| crystal | symmetry | system | measured | method | remark | result |
|---|---|---|---|---|---|---|
| Zr₃Si₃N₈ | R3, rhombohedral | - | - | LAK | - | calculated E_gap 3.1 eV |
| YSc₂N₃ | P3̄m1, trigonal | uniaxially strained by +1.6% along [11̄00] | - | DFT (PBE) | - | lattice parameter along the a axis 3.327 Å; unit-cell edge length c 8.030 Å; density 4.810 g/cm³; avg. NN distance rNN 2.309 Å; smallest first-neighbour distance of yttrium 2.389 Å; longest Y–neighbour distance in the first coordination sphere 2.405 Å |
| KLi₆Sc | R3̄m, rhombohedral | - | - | DFT (PBEsol) | - | density 0.961 g/cm³; avg. NN distance rNN 3.001 Å; lattice parameter along the a axis 4.807 Å; unit-cell edge length c 32.55 Å; average of the 8 shortest interatomic distances from the K site 3.743 Å |
| CdZnAl₄O₈ | F4̄3m, cubic | uniaxially strained by +4.5% along [110] | - | DFT (PBE) | - | E_strain 12.90 meV per atom; applied uniaxial stress (σ > 0 for tension) 8.941 GPa |
| Re₄SeTe₇ | P3m1, trigonal | - | - | DFT (PBEsol) | doubtful: it includes the strain energy of another functional's geometry | E_form 0.2 eV per atom |
| ZrSiC2 | R3m | - | - | PBE0 | - | calculated lowest direct bandgap 2.448 eV |
| YGa2N3 | P3m1 | - | - | DFT-LDA | - | E_form -1.0 eV per atom |
| ScGe2SbS5 | P3m1 | - | - | DFT (PBE) | - | calculated lowest direct bandgap 0.834 eV |
| Mg₂ZnO₃ | P3̄m1, trigonal | uniaxially strained by +3% along [0001] | - | GW (G0W0 from PBE) | - | calculated E_gap 4.6 eV |
| Pb4SSe3 | Pmm2 | - | - | r²SCAN+rVV10 | - | calculated lowest direct bandgap 0.501 eV |
| Al2TeSe | R3m | - | - | rVV10 | - | mean atomic volume 29 A^3/atom |
| HgGe₂Br₆ | P3̄m1, trigonal | - | - | rVV10 | - | E_form -0.8 eV per atom |
| Sr₂TaSnO₆ | P4/mmm, tetragonal | under 2.5 GPa pressure | - | DFT (PBE) | - | mean atomic volume 14 A^3/atom |
| MgZn3Cd2O6 | Cm | +2% biaxial strain in the (100) plane, other dimensions held | - | DFT (PBE) | - | electron effective mass m* 0.12 mₑ |
| NaCuO | I4/mmm, tetragonal | (001) biaxial strain, ε = -1% | unstrained NaCuO (I4/mmm): volume = 15.27 Å³/atom (diffraction) | DFT (PBEsol) | - | mean atomic volume 15 A^3/atom |
| MgCuZn | Imma, orthorhombic | uniaxially strained by +2% along [100] | - | DFT (PBEsol) | - | DOS within ~0.2 eV of EF 0.245 states/eV per atom; applied uniaxial stress (σ > 0 for tension) 3.007 GPa |
| AlSb | Pa-3 | - | AlSb (F-43m): volume = 28.86 Å³/atom (diffraction) | MACE-MPA-0 (machine-learned potential) | - | mean atomic volume 28 A^3/atom |
| LuTaO4 | P-4m2 | at 12 GPa | - | DFT (PBEsol) | - | lowest optical phonon frequency at Γ (imaginary shown as negative) -96.43 cm^-1 |
| V₉Ga₈Al₄ | C2/m, monoclinic | - | - | DFT (PBE) | - | net magnetization 0.0 μB per atom |
| YVAs₂ | P4/mmm, tetragonal | (001) plane strained biaxially by +3%, remaining dimensions unchanged | - | DFT (PBEsol) | - | net magnetization 0.0 μB per atom |
| LiNiVO4 | Cmcm | +5.4% shear strain between [010] and [100] | - | DFT (PBE) | - | highest spin moment of any atom 1.544 μ_B; E_strain 4.844 meV per atom; shear stress component 2.668 GPa |
| WSeTe | P-3m1 | +2% biaxial strain in the (0001) plane, other dimensions held | - | SevenNet-0+D3(BJ) (machine-learned potential) | without LO-TO splitting | highest optical phonon frequency at Γ 235 cm^-1 |
| YAlN2 | P4/mmm | - | - | SevenNet-0 (machine-learned potential) | - | mean atomic volume 12 A^3/atom |
| Sc5BN6 | P3m1 | - | - | DFT (PBEsol) | - | electron effective mass m* 0.41 mₑ |
| In₅GaNAs₅ | Cm, monoclinic | - | - | MACE-MPA-0 (machine-learned potential) | - | lowest optical phonon frequency at Γ (imaginary shown as negative) 45.25 cm^-1 |
| MnNbVO₆ | R3, rhombohedral | - | - | r2SCAN meta-GGA | - | net magnetization 0.2 μB per atom |
| CoCu₂Ni | Cm, monoclinic | - | - | LDA (VWN) | - | calculated E_gap 0.0 eV |
| zinc-blende GaP | F4̄3m, cubic | (110) biaxial strain, ε = -2% | - | GFN1-xTB (tight binding) | - | E_strain 8.154 meV per atom; mean in-plane stress σ∥ (positive = tensile) -2.958 GPa |
| WMoSe₄ | - | 2D sheet, +2% equibiaxial in-plane strain | - | r2SCAN meta-GGA | doubtful | direction-averaged hole mass mh (harmonic mean) 2.289 mₑ |
| NaAuC₂N₂ | R3̄, rhombohedral | - | - | DFT-LDA | doubtful: it includes the strain energy of another functional's geometry | E_form 0.0 eV per atom |
| Fe₂CoNi₅ | Pmmm, orthorhombic | - | - | MEAM (force field) | without LO-TO splitting | highest optical phonon frequency at Γ 305 cm^-1 |
| AlCl₃ | C2/m, monoclinic | uniaxially strained by -1% along [010] | unstrained AlCl3 (C2/m): volume = 22.09 Å³/atom (diffraction) | PET-OMAD-S+D3(BJ) (machine-learned potential) | - | mean atomic volume 21 A^3/atom |